At the BEEF-vdW level, gold at the cobalt position (Au_{Co}) in Co₂Np [Fd3̄m] (1 out of 16) shows a DOS within ~0.4 eV of E_F of 2.434 states/eV per atom, an electron spin polarization in an energy window around E_F of 9.75 %, a net magnetic moment of the simulation cell (spin only) of 6.347 μB and a highest spin moment of any atom of 2.742 μB.

At the r2SCAN+rVV10 level, Mo₂STe₃ [Pmn2₁] shows a formation energy from the elements of -0.47 eV/atom.

According to BEEF-vdW, gold at the boron position (Au_{B}) in c-boron arsenide (1 out of 27) has an energy of substitution of 3.44 eV.

At the DFT (r2SCAN) level, a neutral Ir vacancy (8-fold site) in Y5Ir4In [P4/mmm] (40-atom cell, from the pure elements) shows a formation energy of 1.34 eV.

At the DFT (PBEsol) level, silicon at the carbon position (Si_{C}) (site 1 of 3) in EuH₂C₂O₆ [Amm2] (1 out of 8) shows a net magnetic moment of the simulation cell (spin only) of 24 μB and a highest spin moment of any atom of 6.123 μB.

At the DD-RSH-CAM level, a neutral Li interstitial in NaSrAs [F-43m] (24-atom cell) (remark: doubtful) shows a net magnetic moment of the simulation cell (spin only) of 0.500 μB and a highest spin moment of any atom of 0.024 μB.

According to DFT (PBEsol), iridium monosilicide(010) surface [P2₁/c] (6.8 Å thick) has a calculated E_gap of 0.00 eV.

According to hybrid DFT (HSE06), a neutral gold-on-palladium antisite (Au_{Pd}) in SnAuPd₂ [P4/mmm] (vs. pure elements, 32 atoms/cell) (remark: doubtful: it includes the strain energy of another functional's geometry) has a formation energy of 1.00 eV.

At the PET-OMat-S (machine-learned potential) level, NbZr₃N₃ [Cmcm] shows a softest optical mode frequency at q = 0 (negative if unstable) of 117.0 cm-1.

At the DFT (LDA) level, MnCoFe2Pd6Ni6 [I4mm] shows a total magnetic moment per atom of 1.06 μ_B/atom.

At the hybrid DFT (HSE06) level, the (101) surface of PdNi2Al3 [P4/mmm] (11.1 Å film) shows a WF of 4.42 eV.

At the DFT (r2SCAN) level, SnInCu [F4̄3m] shows an a-axis lattice constant of 6.349 Å, a density ρ of 7.711 g/cm³, a mean nearest-neighbor separation of 2.749 Å and a minimum distance between any two atoms of 2.749 Å.

According to DFT (r2SCAN), silicon at the tin position (Si_{Sn}) in Sn₂ZnCa₄ [R3̄m] (1 out of 8) has an a-axis lattice constant of 5.304 Å, a unit-cell parameter c of 25.93 Å, a ⟨d_NN⟩ (dopant site, 8-fold coordination) of 3.152 Å and a volume change per atom of -1.730 %.

According to DFT (r2SCAN), silicon at the arsenic position (Si_{As}) in GaNi₇As₂ [I4/mmm] (1 out of 10) has an energy of substitution of -0.46 eV.

At the r2SCAN+D3(BJ) level, Sr₆GeN₂(010) surface [C2/m] (7.9 Å thick) shows a WF of 2.49 eV.

At the DFT (PBEsol) level, a neutral lithium interstitial defect (Liᵢ) in ZrLa₂O₅ [Cmcm] (vs. pure elements, 32 atoms/cell) shows a formation energy of 0.18 eV.

At the DFT (PBEsol) level, AlIr₈(001) surface [I4/mmm] (7.7 Å thick) shows a DOS within ~0.2 eV of E_F of 1.224 states/eV per atom.

According to r2SCAN+SOC, lithium at the palladium position (Li_{Pd}) (site 2 of 2) in Ni3Ti-type Pd₃Ti (1 out of 36) has a DOS within ~0.4 eV of E_F of 0.518 states/eV per atom.

At the HISS+SOC level, HgGeSe(010) surface [P2₁/m] (7.9 Å thick) shows a calculated direct band gap of 1.154 eV.

According to DFT (r2SCAN), a neutral cobalt-site vacancy (V_{Co}) (site 1 of 6) in NiCo₆Ge₄ [P3m1] (vs. pure elements, 33 atoms/cell) (remark: doubtful) has a formation energy of 0.64 eV.

At the PET-OMAD-S (machine-learned potential) level, the (10-10) surface of SrIn5 [P6/mmm] (9.0 Å film) shows an E_surf of 0.61 J/m2.

At the DFT (r2SCAN) level, In8Al15GeAs20Sb4 [P3m1] shows an a-axis lattice constant of 8.345 Å and a unit-cell parameter c of 20.57 Å.

At the MACE-MPA-0 (machine-learned potential) level, TaWN [P4/nmm] shows a bulk elastic modulus of 317 GPa.

According to DFT (r2SCAN), FeSc₄Te(001) surface [C2/c] (7.6 Å thick) has a DOS within ~0.2 eV of E_F of 0.977 states/eV per atom.

According to hybrid DFT (HSE06), the (110) surface of Zr4CN [I41md] (10.8 Å film) has a DOS within ~0.2 eV of E_F of 0.440 states/eV per atom.

According to r2SCAN+D3(BJ)-ATM, rubidium silver bismuth chloride(100) surface [I4/m] (3.7 Å thick) has a conduction band minimum below the vacuum level of 5.41 eV.

According to DFT (LDA), bromine at the sulfur position (Br_{S}) in Y₄PSe₂S [P2/m] (1 out of 4) has a DOS within ~0.4 eV of E_F of 0.401 states/eV per atom.

At the PET-OMat-S (machine-learned potential) level, kotulskite (palladium monotelluride) [P6₃/mmc] shows an average volume per atom of 22.0 A^3/atom. As measured, it has a volume of 21.17 Å³/atom (diffraction).

According to DFT (LDA), In₄AgAu(101) surface [P4/mmm] (15.1 Å thick) (remark: doubtful: it includes the strain energy of another functional's geometry) has an E_surf of 0.75 J/m2.

According to DFT (PBEsol), silicon at the gallium position (Si_{Ga}) in Ga₄Mn [R3̄m] (1 out of 24) has an a-axis lattice constant of 7.814 Å, a unit-cell parameter c of 4.739 Å, a ⟨d_NN⟩ (dopant site, 2-fold coordination) of 2.300 Å and a volume change per atom of -0.505 %.

At the MS1 level, Hf substituting for Nb in Ti4NbAl11 [P4mm] (1 in 4) shows a DOS within ~0.4 eV of E_F of 0.404 states/eV per atom.

According to MVS, Fe2Ir3Zn [P4/mmm] has a DOS within ~0.2 eV of E_F of 0.809 states/eV per atom, an electron spin polarization in an energy window around E_F of -24.52 % and a highest spin moment of any atom of 3.088 μB.